Computed values

* WCo7 (No. 225), +2% (001) biaxial strain: DFT (LDA) volume 11 Å³ per atom
* MnCo4In3 (No. 166): hybrid DFT (HSE06) magnetic moment 1.2 μB per atom
* MoRe2B4 (No. 71): SCAN+rVV10 (remark: doubtful: it includes the strain energy of another functional's geometry) formation energy -0.1 eV per atom
* Pt3PdSe8 (R-3m), +1.8% shear strain between [11-20] and [0001]: r2SCAN+D3(BJ) density of states within about 0.4 eV of the Fermi level 0.132 states/eV per atom, energy relative to the unstrained cell 0.178 meV/atom, shear stress 0.135 GPa
* ordered Zr0.75Ti0.25PtPd2 (No. 139): PET-OMat-S (machine-learned potential) formation energy -0.9 eV per atom
* beta-dichromium nitride, +3% axial strain in the [1-100] direction: DFT (PBEsol) density of states within about 0.2 eV of the Fermi level 1.010 states/eV per atom, energy relative to the unstrained cell 8.801 meV/atom, uniaxial stress, positive in tension 10.34 GPa
* scandium(III) telluride (No. 70): DFT (r2SCAN) volume 30 Å³ per atom; vs experiment: volume = 29.41 Å³/atom (298 K, diffraction)
* NbMo11 (No. 71): MACE-MPA-0 (machine-learned potential) shear modulus (Hill average) 109.1 GPa, Young's modulus (Hill average) 292.6 GPa, Poisson's ratio (Hill average) 0.342, longitudinal speed of sound in a polycrystal 6.729 km/s, transverse speed of sound in a polycrystal 3.301 km/s, elastic Debye temperature 439.1 K